First-principles data

Formula & Symmetry & Case & Functional & Remark & Result & measured \\
\hline
tetragonal TiW$_{5}$Al$_{2}$ & P$\bar{4}$m2 & - & SevenNet-l3i5 (machine-learned potential) & - & lowest zone-center optical phonon frequency (negative if imaginary) 87.46 cm^-1 & - \\
orthorhombic Mn$_{3}$B$_{4}$ & Immm & - & DFT-PBEsol & - & V/N 7.7 Å³ per atom & volume = 8.24 Å³/atom (diffraction) \\
Co2IrSi2 & P3m1 & - & PET-OMat-S (machine-learned potential) & - & Hill-averaged shear modulus G$_{H}$ 32.02 GPa; polycrystalline Young's modulus (Hill) 90.43 GPa; elastic constant C$_{11}$ 199.6 GPa; elastic constant C$_{12}$ 181.5 GPa; elastic constant C$_{13}$ 139.5 GPa; elastic constant C$_{33}$ 225.8 GPa & - \\
hexagonal CaPdAs & P$\bar{6}$m2 & - & PET-MAD-S 1.6 (machine-learned potential) & - & ΔH$_{f}$ -1.06 eV/atom & - \\
WCo12 & Im-3 & - & SevenNet-l3i5 (machine-learned potential) & - & ΔH$_{f}$ 0.07 eV/atom & - \\
beta-trilithium tantalate & C2/c & +1% uniaxial strain along [001] & DFT-PBEsol & doubtful & hole effective mass (harmonic mean over directions) 1.907 m_e & - \\
monoclinic SnS$_{2}$O$_{8}$ & C2/m & at 3 GPa & r²SCAN+rVV10 & doubtful & hole effective mass (harmonic mean over directions) 4.022 m_e & - \\
AgInTe2 & I-42d & - & r²SCAN+D3(BJ)-ATM & - & ΔH$_{f}$ -0.35 eV/atom & formation enthalpy = -115.1 kJ/mol (powder, 298 K, solid-state EMF at 420-489 K) \\
orthorhombic C$_{2}$N$_{2}$S$_{2}$Se & Pnma & +3.6% biaxial strain in the (001) plane & rVV10 & - & V/N 19.8 Å³ per atom & unstrained C2N2S2Se (Pnma): volume = 20.39 Å³/atom (diffraction) \\
orthorhombic Au$_{3}$BiO$_{6}$ & Cmmm & - & DFT (r2SCAN) & - & volumetric mass density 10.71 g/cm^3; ⟨d$_{NN}$⟩ 2.069 Å; unit-cell parameter a 7.204 Å; b-axis lattice constant 10.48 Å; unit-cell parameter c 3.679 Å; mean radius of the first coordination shell around the gold site 2.143 Å & - \\
cubic LiTiRhSn & F$\bar{4}$3m & - & DFT (r2SCAN) & - & incompressibility 139 GPa & - \\
CsVAs2O7 & C2 & +4.5% biaxial strain in the (010) plane & vdW-DF-cx & - & net magnetic moment μ 0.18 μ_B/atom & - \\